DFT-LDA gives a sheet of WMoSe4 a calculated band gap of 1.5 eV. DFT-LDA predicts that Mn2AuAl (P4/mmm) (remark: doubtful: it includes the strain energy of another functional's geometry) has an energy of formation of 0.1 eV per atom. optB88-vdW predicts that NbWSSe3 (P3m1) has a density of states within about 0.4 eV of the Fermi level of 0.435 states/eV per atom. PBE+D3(BJ) gives α-beryllium dichloride (Ibam) a volume of 22 Å³ per atom. Experiment gives it a volume of 22.58 Å³/atom (diffraction). HSE06 hybrid DFT predicts that Cs2PtC2 (P-3m1) has a calculated band gap of 1.9 eV. DFT (PBE) gives Ni2GaAl (P4/mmm) (ε_biax = +2% in the (110) plane) a strain normal to the (110) plane of -2.669 %. SevenNet-l3i5 (machine-learned potential) predicts that HfSiC2 (R3m) has a volume of 14 Å³ per atom. HSE06@PBE gives CsInO2 (P63/mmc) a calculated band gap of 3.6 eV. PET-OMat-S (machine-learned potential) gives Cu2CoSiTe4 (I-42m) (remark: not the ground state) an energy of formation of 0.0 eV per atom. rev-vdW-DF2 gives B3Sb2As (Imm2) a hole mass (harmonic mean over directions) of 0.223 m_e. WC predicts that MgZnO2 (P3m1) (-2.25% biaxial strain in the (0001) plane) has an energy relative to the unstrained cell of 8.530 meV/atom and a mean in-plane stress, positive in tension of -4.778 GPa. DFT-LDA predicts that Mg2PBr (R3m) (with the lattice vectors of Mg2AsBr) has an elastic constant C33 of 32.69 GPa, an elastic constant C44 of 8.46 GPa, a Poisson's ratio (Hill average) of 0.311, a longitudinal speed of sound in a polycrystal of 4.182 km/s, a transverse speed of sound in a polycrystal of 2.189 km/s and an elastic Debye temperature of 240.9 K. DFT (PBEsol) gives YSc3InN5 (Cm) (-1.5% biaxial strain in the (010) plane) a volume of 12 Å³ per atom. SCAN predicts that NiAl (C2/m) (-2% biaxial strain in the (010) plane) has a density of states within about 0.2 eV of the Fermi level of 0.471 states/eV per atom. DFT (PBEsol) predicts that B2 ZrCu has a volume of 17 Å³ per atom. DFT (PBE) predicts that NbV4MoC6 (P-6m2) (remark: doubtful) has a volume of 10 Å³ per atom. DFT-LDA gives TaW3Mo2 (Cm) a calculated band gap of 0.0 eV. non-SCC DFTB (tight binding) gives beta-quartz silicon(IV) oxide (ε_biax = +1.5% in the (0001) plane) (remark: without LO-TO splitting) a top optical phonon of 1197 cm⁻¹. Experimentally, unstrained SiO2 (P42/mnm) has a highest zone-centre phonon of 966.2 cm⁻¹ (Raman). PBEsol0 gives CdHgSe2 (P-4m2) (ε_biax = -0.5% in the (001) plane) a calculated band gap of 0.9 eV. r2SCAN meta-GGA gives Si3GeC2 (Cc) a shortest distance from Si to its first shell of neighbours of 1.909 Å and a longest distance from Si to its first shell of neighbours of 2.022 Å. r2SCAN meta-GGA predicts that V12AlSn3 (Pmmm) (ε_biax = +0.75% in the (100) plane) has a lattice constant a of 4.868 Å, a lattice constant b of 4.972 Å, a lattice constant c of 9.797 Å, a density of 6.964 g/cm³, a mean distance to the nearest neighbour of 2.471 Å and a shortest distance from Al to its first shell of neighbours of 2.649 Å. DFT (PBE) gives Hg2STe (P3m1) a bulk modulus of 41 GPa. SevenNet-l3i5 (machine-learned potential) predicts that SRO327 (I4/mmm) (-2.25% uniaxial strain parallel to [110]) has an energy relative to the unstrained cell of 2.682 meV/atom and a uniaxial stress, positive in tension of -2.803 GPa. DFT (PBE) predicts that GaAlAsSb (P3m1) (with the lattice vectors of GaAlPSb) has a shear modulus (Hill average) of 34.06 GPa, a Young's modulus (Hill average) of 88.16 GPa, an elastic constant C11 of 123.2 GPa, an elastic constant C12 of 51.61 GPa and an elastic constant C13 of 37.80 GPa.